Calculations on the (010) PdNiSi2 surface (Pmn2_1) (10.7 Å thin film) with r2SCAN yield a vacuum work function of 4.79 eV. With PET-OMat-S (machine-learned potential), we obtain for the (110) L10 NiPt surface (5.8 Å thin film) a specific surface energy of 2.17 J/m2. Calculations on Cl_O in LiCuAg6O4 (C2) (sublattice concentration 1/8) with PBE yield a unit-cell parameter a of 8.398 Å, a lattice parameter b of 10.48 Å, a c-axis lattice parameter of 5.822 Å, an average of the 5 shortest interatomic distances from the doping site of 2.600 Å and a relative change in volume per atom of 6.803 %. Calculations on NiCuAl (P3m1) with EAM (force field) (remark: doubtful: it relaxed to a cell whose proportions differ from the given one's by over 8%) yield an elastic stiffness c44 of 20.81 GPa, a Voigt-Reuss-Hill Poisson ratio ν_VRH of 0.336, a longitudinal sound speed in the polycrystalline material of 3.980 km/s, a polycrystalline shear wave velocity of 1.977 km/s and a Debye temperature from elastic constants of 280.2 K. Calculations on a (0001) film of Co (about 8 Å thick) with PBEsol yield a vacuum work function of 5.06 eV. Calculations on AuInSn (C2/m) with PET-OMAD-S (machine-learned potential) (remark: without LO-TO splitting) yield a highest optical phonon frequency at Γ of 136 cm⁻¹. Calculations on the (11-20) InAl2Sb3 surface (P3m1) (4.4 Å thin film) with PBEsol yield a CBM depth below vacuum of 3.74 eV. Calculations on D03 TaW3 with PBE yield a N(E) within ~0.2 eV of E_F of 0.389 states/eV per atom and a mean Fermi speed of 7.600 10⁵ m/s. With LDA, we obtain for the (100) face of TiSi (titanium monosilicide) (Cmmm) (5.5 Å thin film) (remark: doubtful: it includes the strain energy of another functional's geometry) a specific surface energy of 2.02 J/m2. Measurements on unstrained HfS0.5Se1.5 (alloy, P-3m1) find a band gap of 1.35 eV (300 K, optical absorption edge). With HSE06, we obtain for ordered HfS0.5Se1.5 (P3m1) ((0001) biaxial strain, ε_∥ = -2%) a theoretical max. energy gap near E_F of 0.593 eV and a theoretical electronic gap between occupied and empty levels of 0.593 eV. With PBEsol, we obtain for ordered AgAlSe1.5S0.5 (C2) a density of 4.843 g/cm³, a mean distance to the closest neighbouring atom of 2.375 Å, a unit-cell parameter a of 12.28 Å, a lattice parameter b of 5.890 Å, a c-axis lattice parameter of 5.785 Å and a β (conventional cell) of 118.0 deg. With SCAN, we obtain for the (11-20) NaBeAs surface (P6_3/mmc) (7.6 Å thin film) an E_vac − E_VBM of 4.75 eV. With PBEsol, we obtain for Ge_Al (next to 1 As and 3 P) in ordered Ga0.6Al0.4P0.6As0.4 (Cm) (sublattice concentration 1/6) a ΔE_sub of 1.84 eV. Calculations on the (11-20) ScZnAlO4 surface (R3m) (4.8 Å thin film) with PBE yield an E_vac − E_VBM of 5.66 eV. Calculations on ordered Ba0.25Sr0.75Pb (Cm) with r2SCAN yield a N(E) within ~0.4 eV of E_F of 0.402 states/eV per atom. With PBE, we obtain for a neutral Cl vacancy in FePCl (Pmn21) (24-atom cell) (remark: doubtful: the moment doesn't fit the electron count, so bands are partly filled on this k-mesh) a theoretical electronic gap between occupied and empty levels of 0.000 eV.